{"formula": "B2 FK", "case": "chlorine substitutional on fluorine (Cl(F)), 1 of 16 replaced", "lab value": "undoped FK (Fm-3m): band gap = 10.9 eV", "xc": "DD-r²SCANH", "theoretical widest gap near the Fermi level [eV]": 10.88, "theoretical gap between filled and empty levels [eV]": 10.88}